DFT results

[DFT-PBEsol] tetragonal MgZnCuInS₄ in I4̄, +4.5% shear strain between [001] and [110] (remark: without LO-TO splitting): highest-frequency Γ mode without LO–TO splitting = 351 cm^-1
[DFT-HSE06] tetragonal In₂GaAsBi₂ in I4̄m2 (remark: without LO-TO splitting): highest-frequency Γ mode without LO–TO splitting = 199 cm^-1
[DFT-r2SCAN] orthorhombic WIn₂SbO₈ in Cmmm (remark: without LO-TO splitting): highest-frequency Γ mode without LO–TO splitting = 809 cm^-1
[DFT-r2SCAN] monoclinic barium thiosilicate in P2₁/m (remark: without LO-TO splitting): highest-frequency Γ mode without LO–TO splitting = 533 cm^-1
[PET-OMat-S (machine-learned potential)] tetragonal Pt₂AuIn in P4/mmm (remark: without LO-TO splitting): highest-frequency Γ mode without LO–TO splitting = 162 cm^-1
[DFT-PBEsol] hexagonal NbPtZn in P6̄m2 (remark: without LO-TO splitting): highest-frequency Γ mode without LO–TO splitting = 244 cm^-1
[HSE03] tetragonal BaSr₂Y in P4/mmm (remark: without LO-TO splitting): highest-frequency Γ mode without LO–TO splitting = 117 cm^-1
[r2SCAN+D4] Cs2K3NaH4Cl2 in C2 (remark: without LO-TO splitting): highest-frequency Γ mode without LO–TO splitting = 942 cm^-1
[rev-vdW-DF2] rhombohedral HfSeH₂ in R3m, -1.5% biaxial strain in the (0001) plane (remark: without LO-TO splitting): highest-frequency Γ mode without LO–TO splitting = 1487 cm^-1
[DFT-r2SCAN] monoclinic CdAsO₂Cl in P2₁/m (remark: without LO-TO splitting): highest-frequency Γ mode without LO–TO splitting = 670 cm^-1
[DFT-PBEsol] trigonal InAl₅P₃Sb₃ in P3m1 (remark: without LO-TO splitting): highest-frequency Γ mode without LO–TO splitting = 428 cm^-1
[MACE-MPA-0 (machine-learned potential)] monoclinic ZnTeO₄ in P2/c, +1.2% biaxial strain in the (010) plane (remark: without LO-TO splitting): highest-frequency Γ mode without LO–TO splitting = 681 cm^-1
[DFT (LDA)] trigonal sulphur in P3₂21 (remark: doubtful: it relaxed to a cell whose proportions differ from the given one's by over 8%; without LO-TO splitting): highest-frequency Γ mode without LO–TO splitting = 496 cm^-1; vs measured: S (Fddd): highest zone-centre phonon 477 cm⁻¹ (the highest of the modes with A_g symmetry, below 20 K, by vibrational spectroscopy)
[HISS] hexagonal dimanganese nitride in P6₃/mmc, at 4 GPa (remark: without LO-TO splitting): highest-frequency Γ mode without LO–TO splitting = 673 cm^-1
[DFT-PBEsol] PbZn2Te3 in Imm2, on the lattice of HgZn2Te3 (remark: without LO-TO splitting): highest-frequency Γ mode without LO–TO splitting = 213 cm^-1
[DFT-PBEsol] hexagonal TiCoGe in P6̄2m, +1.2% biaxial strain in the (0001) plane (remark: without LO-TO splitting): highest-frequency Γ mode without LO–TO splitting = 315 cm^-1
[PET-MAD-S 1.6 (machine-learned potential)] Cu3Au-type Pt₃Mg (remark: without LO-TO splitting): highest-frequency Γ mode without LO–TO splitting = 279 cm^-1
[DFT-r2SCAN] rhombohedral magnesium metasilicate in R32, at 8 GPa (remark: without LO-TO splitting): highest-frequency Γ mode without LO–TO splitting = 867 cm^-1; vs measured: MgSiO3 (R-3) at ambient pressure: highest zone-centre phonon 802 cm⁻¹ (powder, 293 K, Raman spectroscopy)
[DFT-PBEsol] cubic YMgZnAl in F4̄3m, at 1.5 GPa (remark: without LO-TO splitting): highest-frequency Γ mode without LO–TO splitting = 273 cm^-1
[DFT (LDA)] Sr2SeH2 in I4/mmm, +6.75% shear strain between [110] and [001] (remark: without LO-TO splitting): highest-frequency Γ mode without LO–TO splitting = 956 cm^-1
[rVV10] TlNbOBr4 in C2, at 2 GPa (remark: without LO-TO splitting): highest-frequency Γ mode without LO–TO splitting = 618 cm^-1
[DFT-r2SCAN] Cs5AuBr4 in I4/mmm (remark: without LO-TO splitting): highest-frequency Γ mode without LO–TO splitting = 92 cm^-1
[PET-OMAD-S (machine-learned potential)] monoclinic In₅GaAs₂Sb₄ in C2 (remark: without LO-TO splitting): highest-frequency Γ mode without LO–TO splitting = 214 cm^-1
[DFT-PBEsol] Nb3Cr in P4/mmm (remark: without LO-TO splitting): highest-frequency Γ mode without LO–TO splitting = 274 cm^-1
[HSE03] cubic ZnPd₂Cu in Fm3̄m, +1.6% biaxial strain in the (110) plane, other dimensions held (remark: without LO-TO splitting): highest-frequency Γ mode without LO–TO splitting = 197 cm^-1
[DFT (LDA)] rhombohedral germanium monotelluride, +1% uniaxial strain along [1-100] (remark: without LO-TO splitting): highest-frequency Γ mode without LO–TO splitting = 134 cm^-1; vs measured: unstrained GeTe (rhombohedral, R3m): highest zone-centre phonon 122 cm⁻¹ (A1 mode, Raman)
[DFT-PBEsol] ScGaB2N4 in Cmmm (remark: without LO-TO splitting): highest-frequency Γ mode without LO–TO splitting = 848 cm^-1
[PET-OMat-S (machine-learned potential)] MgLuZn in P-62m (remark: without LO-TO splitting): highest-frequency Γ mode without LO–TO splitting = 266 cm^-1
[DFT-HSE06] orthorhombic GaAlB₂P₄ in Amm2, -3% biaxial strain in the (001) plane, other dimensions held (remark: without LO-TO splitting): highest-frequency Γ mode without LO–TO splitting = 737 cm^-1
[DFT-r2SCAN] trigonal CdMg₇O₈ in P3m1 (remark: without LO-TO splitting): highest-frequency Γ mode without LO–TO splitting = 580 cm^-1
[DFT-r2SCAN] CrB-type YGe (remark: without LO-TO splitting): highest-frequency Γ mode without LO–TO splitting = 207 cm^-1
[DFT-r2SCAN] orthorhombic Nb₂Pd₂LiAg in Amm2, on the lattice of Zr2Pd2LiAg (remark: without LO-TO splitting): highest-frequency Γ mode without LO–TO splitting = 402 cm^-1